{"compound": "BaCu2Si2", "space_group": "Cmcm, no. 63", "method": "r²SCAN", "bulk elastic modulus [GPa]": 59}
{"compound": "Mn4Se2S3", "space_group": "C2/m", "method": "r²SCAN", "bulk elastic modulus [GPa]": 60}
{"compound": "MnB4", "space_group": "Pnnm, no. 58", "method": "r²SCAN", "bulk elastic modulus [GPa]": 280, "lab value": "MnB4 (monoclinic, Peierls-distorted, P21/c): bulk modulus 254 GPa (synchrotron powder X-ray diffraction in diamond anvil cell)"}
{"compound": "α-V2O5", "space_group": "Pmmn", "method": "r²SCAN+rVV10", "bulk elastic modulus [GPa]": 79, "lab value": "bulk modulus 50 GPa"}
{"compound": "Zr3Cu2AuAl3", "space_group": "P-62m", "method": "r²SCAN", "bulk elastic modulus [GPa]": 135}
{"compound": "Ni3Ga2Al", "space_group": "P-3m1, no. 164", "method": "r²SCAN", "bulk elastic modulus [GPa]": 177}
{"compound": "Ca2RhRuO6", "space_group": "P2_1/c, no. 14", "method": "r²SCAN", "bulk elastic modulus [GPa]": 186}
{"compound": "Zr6AuBi2", "space_group": "P-62m, no. 189", "method": "r²SCAN", "bulk elastic modulus [GPa]": 114}
{"compound": "CaYO2(O2)", "space_group": "Cm, no. 8", "method": "r²SCAN", "bulk elastic modulus [GPa]": 86}
{"compound": "C6H16Cl4N2Pb", "space_group": "P2_1/c, no. 14", "method": "r²SCAN+rVV10", "bulk elastic modulus [GPa]": 17}
{"compound": "C5H4CuO4", "space_group": "P41212", "method": "r²SCAN+rVV10", "bulk elastic modulus [GPa]": 19}
{"compound": "TiNiZnAl", "space_group": "F-43m, no. 216", "method": "r²SCAN", "bulk elastic modulus [GPa]": 150}
{"compound": "EuMgSi", "space_group": "Pnma", "method": "r²SCAN", "bulk elastic modulus [GPa]": 50}
{"compound": "BiAuO2", "space_group": "P2_1/m, no. 11", "method": "r²SCAN", "bulk elastic modulus [GPa]": 62}
{"compound": "Ca2MgBi2", "space_group": "P21/c", "method": "r²SCAN+rVV10", "bulk elastic modulus [GPa]": 35}
{"compound": "La2CoPt3Ge4", "space_group": "P-4m2, no. 115", "method": "r²SCAN", "bulk elastic modulus [GPa]": 129}